First-principles data

r²SCAN predicts that a Beᵢ center in monoclinic Ni₅Ge₃ (space group C2/c, no. 15) (remark: with one Ni atom pushed out of its site, with the framework broken) has a Be binding energy (one added atom) of -0.34 eV.
When GaO(OH) (Pnma) is measured, the band gap is 5.27 eV (film). QSGW gives α-GaO(OH) (space group Pnma) a smallest direct gap from quasiparticle self-consistent GW of 7.80 eV.
r²SCAN gives the (112) surface of KBa2Al2F11 (space group I4/mmm) a surface energy γ of 0.43 J/m^2.
r²SCAN gives an Oᵢ center in tetragonal Pd₁₅InBi₄ (space group P4/mmm, no. 123) an O binding energy (one added atom) of 0.17 eV, an effective volume of one added oxygen atom of 12.6 Å³ and a change in the cell's net magnetic moment due to a single oxygen interstitial of 0.00 μB.
r²SCAN predicts that SrO2 (space group I4/mmm) has an elongation of the crystal's equilibrium form of 1, a flatness of the Wulff construction of 1.96, a proportion of the equilibrium particle surface occupied by the dominant facet type of 51 %, a mean specific surface energy of the Wulff polyhedron of 0.47 J/m^2, a 5 nm particle formation energy of -2.023 eV/atom and a Wulff crystal sphericity of 0.76.
r²SCAN predicts that an isolated Si impurity in hexagonal Hf₂InN (space group P6₃/mmc, no. 194) has a heat of solution of silicon on the nitrogen sublattice of 0.36 eV, a ΔH_sol(Si on N site) at saturation of 2.09 eV and a Si_N defect relaxation volume ΔV_rel of 17.1 Å³.
r²SCAN predicts that cubic ScAg₃Zn₈ (space group Pm3̄m, no. 221) has a magnetic moment per atom of 0.00 μB/atom.
r²SCAN gives KCaP (space group P4/nmm) an enthalpy of formation of -0.97 eV/atom.
the study of adsorption in BEEF-vdW (on RPBE's structures) gives a (010) slab of monoclinic Cu₆ZnGa₃ (space group P2₁/m, no. 11) (slab: large) a Bayesian error estimate σ for the adsorption energy of oxygen (BEEF-vdW) of 0.29 eV, a Bayesian error estimate σ for the adsorption energy of sulfur (BEEF-vdW) of 0.16 eV and a BEEF-vdW error estimate for the adsorption energy of oxygen relative to that of sulfur of 0.28 eV.
r²SCAN gives a (221) slab of orthorhombic Mn₃Pd₅ (space group Cmmm, no. 65) a meta-GGA (r2SCAN) adsorption energy for *H of -0.52 eV, a meta-GGA (r2SCAN) adsorption energy for *O of -0.23 eV and a r²SCAN adsorption energy difference ΔE_H* − ΔE_O* of -0.29 eV.
RPBE predicts that a (001) slab of tetragonal Tb₅Pd₂Sb (space group I4/mcm, no. 140) (remark: on the Sb side of (001), S next to Tb, H to Pd and Tb) has a final-state energy EFS for H₂S dissociation (adjacent fragments, RPBE) of -1.72 eV.
DD-r²SCANH predicts that monoclinic Ca₁₁Al₁₄O₃₂ (space group C2, no. 5) has a theoretical band gap of 6.98 eV.
r²SCAN gives orthorhombic Al₅Si (space group Cmmm, no. 65) a magnetic moment per atom of 0.00 μB/atom.
the study of a defect (r²SCAN, against HSE06's band edges) predicts that interstitial Ca in Sr5Ga6O14 (space group P21/c) has a ΔHf of the defect at EF = E_VBM + Eg/2 in its most favorable growth limit of 0.66 eV and a ΔEf of the interstitial (EF at mid-gap, μ of the pure element) of -2.00 eV.
r²SCAN+rVV10 predicts that orthorhombic Ba₃Tl₂O (space group Cmcm, no. 63) has an elongation of the crystal's equilibrium form of 1.07, a flatness of the Wulff construction of 1, a proportion of the equilibrium particle surface occupied by the dominant facet type of 24 %, a mean specific surface energy of the Wulff polyhedron of 0.52 J/m^2, a 5 nm particle formation energy of -1.085 eV/atom and a Wulff crystal sphericity of 0.96.
r²SCAN predicts that monoclinic silver titanate (space group C2/c, no. 15) has a mass per unit volume of 6.48 g/cm3, a formation energy with respect to competing phases of 9 meV/atom and a cohesive energy per atom of 4.89 eV/atom.
r²SCAN+rVV10 gives a (101) slab of orthorhombic CaPtCu (space group Imma, no. 74) a work function φ of 2.99 eV.
the study of adsorption in HSE06+D4 (starting from r²SCAN+rVV10's structures) gives a (210) slab of orthorhombic Ge₃SiTe₄ (space group Pmn2₁, no. 31) (remark: at this coverage) an E_ads(H) from HSE06+D4 of 0.23 eV.
r²SCAN gives a (0001) slab of hexagonal Hf₃V₂Ge₃ (space group P6₃/mcm, no. 193) a surface energy γ of 1.93 J/m^2.
HSE gives rhombohedral Li₂Cd₂O₃ (space group R3̄m, no. 166) a theoretical min. direct gap of 2.46 eV and a theoretical electronic band gap Eg with SOC included of 2.45 eV.
HSE predicts that rhombohedral In₃AlO₆ (space group R3̄, no. 148) has a theoretical min. direct gap of 3.53 eV, a theoretical electronic band gap Eg with SOC included of 3.38 eV, a mass per unit volume of 6.60 g/cm3 and a formation energy with respect to competing phases of 26 meV/atom.
r²SCAN gives trigonal NaCaLuF₆ (space group P3, no. 143) a bulk modulus of 92 GPa.
r²SCAN predicts that the (0001) surface of Sc2AlH2 (space group P-3m1) has a work function φ of 2.94 eV.
RPBE gives CuSn2Sb3 (space group Cc) (remark: −0.27 eV on another face) an energy of hydrogen adsorption with the revised Perdew–Burke–Ernzerhof (RPBE) functional of 0.04 eV.
r²SCAN predicts that tetragonal Ta₂MoIr (space group P4₂/mmc, no. 131) has a cell volume per atom of 16.4 Å3/atom.
r²SCAN (on a learned potential's structures, which DFT didn't relax again where its forces were small, with any size correction from that potential's own relaxations) predicts that tetragonal double perovskite barium holmium tantalate (remark: here with no correction for the supercell's size) has a diffusion barrier of interstitial copper along the most favourable path of 1.284 eV.
the study of a defect (r²SCAN, against HSE06's band edges) gives an Oᵢ center in monoclinic Cu₁₀Hg₃Zn₂Sn₅S₂₀ (space group C2, no. 5) a ΔHf of the defect at EF = E_VBM + Eg/2 in its most favorable growth limit of 2.34 eV and a ΔEf of the interstitial (EF at mid-gap, μ of the pure element) of -0.21 eV.
the study of a defect (r²SCAN+rVV10, against HSE06's band edges) predicts that a Coᵢ center in tetragonal CuIn₃As₂Se₂ (space group P4̄m2, no. 115) has a ΔHf of the defect at EF = E_VBM + Eg/2 in its most favorable growth limit of 1.96 eV and a ΔEf of the interstitial (EF at mid-gap, μ of the pure element) of 1.49 eV.
r²SCAN gives orthorhombic VAl (space group Cmmm, no. 65) (without spin polarization) an enthalpy of formation of -0.28 eV/atom.
r²SCAN predicts that a neutral O vacancy in AgZn2BO4 (space group I-42m) (O-rich) has a defect formation enthalpy ΔHf of 3.56 eV.
vdW-DF3-opt2 predicts that trigonal GeAs₄Te₇ (space group P3̄m1, no. 164) has a mass per unit volume of 6.35 g/cm3 and a formation energy with respect to competing phases of 0 meV/atom.
r²SCAN predicts that a (331) slab of cubic MgPt₆Cu (space group Fm3̄m, no. 225) has a surface energy γ of 1.86 J/m^2.